Calculated properties

Ba$_{2}$MgS$_{2}$Br$_{2}$ (I4/mmm, tetragonal), +2% biaxial strain in the (100) plane, other dimensions held by r2SCAN => static relative permittivity 17
post-perovskite MgGeO3 (Cmcm), +2% biaxial strain in the (010) plane, other dimensions held by r2SCAN => static relative permittivity 40 [expt.: unstrained MgGeO3 (Pbca): static permittivity = 6.8 (polycrystal, microwave dielectric measurement)]
LaAgOSe (P4/nmm, tetragonal), +1% uniaxial strain along [001] by r²SCAN+D3(BJ)-ATM => static relative permittivity 21
ZnAl$_{2}$O$_{4}$ spinel (Fd$\bar{3}$m, cubic), -2.25% uniaxial strain along [111] by r²SCAN+D3(BJ) => static relative permittivity 8 [expt.: unstrained ZnAl2O4 (spinel, Fd-3m): static permittivity = 8.5 (ceramic, at microwave frequency)]
AgZnAsO$_{4}$ (I$\bar{4}$, tetragonal) by r2SCAN => static relative permittivity 8
Mg2ScNbO6 (R3) by r2SCAN => static relative permittivity 20
HgGaAlTe$_{4}$ (I$\bar{4}$, tetragonal) by r2SCAN => static relative permittivity 13
Sc3In2N5 (C2/m) by PBEsol => static relative permittivity 44
GaBAl$_{4}$N$_{6}$ (Cm, monoclinic) by r²SCAN+D3(BJ)-ATM => static relative permittivity 9
Zn$_{5}$SSe$_{4}$ (R3m, rhombohedral), -1.2% biaxial strain in the (11-20) plane by PBEsol (remark: doubtful) => static relative permittivity 10
KCl (Cmcm) by PBEsol => static relative permittivity 4 [expt.: KCl (Fm-3m): static permittivity = 4.86 (298 K, at 5 kHz)]
Rb$_{5}$AgO$_{2}$Te (P4/mmm, tetragonal) by r2SCAN => static relative permittivity 7
CsRbSe (F$\bar{4}$3m, cubic) by PBEsol => static relative permittivity 7
Cd$_{5}$S$_{2}$Te$_{3}$ (I$\bar{4}$m2, tetragonal) by r2SCAN (remark: doubtful) => static relative permittivity 11
BaAg$_{2}$TiF$_{8}$ (P2/m, monoclinic), +1.5% biaxial strain in the (100) plane by r2SCAN => static relative permittivity 11
ScNbO4 (I41/a) by PBEsol => static relative permittivity 39
LaYTa$_{2}$O$_{8}$ (P2, monoclinic), -2.4% biaxial strain in the (001) plane by r2SCAN => static relative permittivity 16
CdZnGeSe$_{4}$ (I$\bar{4}$, tetragonal), +2.4% uniaxial strain along [100], other dimensions held by PBEsol (remark: doubtful) => static relative permittivity 12
Cd$_{2}$Sc$_{3}$InO$_{8}$ (R$\bar{3}$m, rhombohedral), -3.6% biaxial strain in the (0001) plane by r2SCAN => static relative permittivity 13
B$_{7}$P$_{2}$As$_{3}$Sb$_{2}$ (R3m, rhombohedral) by PBEsol (remark: doubtful) => static relative permittivity 11
KNaPbHgCl$_{6}$ (R3, rhombohedral) by r2SCAN => static relative permittivity 13
BeInAlSe$_{4}$ (I$\bar{4}$, tetragonal) by PBEsol => static relative permittivity 10
Li$_{2}$ZnSiS$_{4}$ (Pmn2$_{1}$, orthorhombic) by PBEsol => static relative permittivity 7
YBi$_{3}$O$_{4}$Se$_{2}$ (Amm2, orthorhombic) by PBEsol => static relative permittivity 71
PdAg$_{2}$F$_{6}$ (P$\bar{3}$1m, trigonal) by PBEsol (remark: doubtful) => static relative permittivity 11
CaZrSn$_{2}$O$_{7}$ (C2, monoclinic) by r2SCAN => static relative permittivity 11
BaSrZnMoO$_{6}$ (F$\bar{4}$3m, cubic) by PBEsol (remark: doubtful: two programs disagree under PBEsol) => static relative permittivity 50
Na$_{2}$CdSiSeTe$_{3}$ (Cm, monoclinic) by PBEsol (remark: doubtful) => static relative permittivity 11
GaAl$_{4}$P$_{4}$N (P1, triclinic) by r2SCAN => static relative permittivity 11
MgLuAlO$_{4}$ (Imma, orthorhombic) by PBEsol => static relative permittivity 13
Ca$_{2}$InSbO$_{6}$ (C2/m, monoclinic), +1.6% biaxial strain in the (100) plane, other dimensions held by r2SCAN => static relative permittivity 39
Cs$_{2}$CaCd$_{2}$Se$_{4}$ (C2/m, monoclinic) by PBEsol => static relative permittivity 11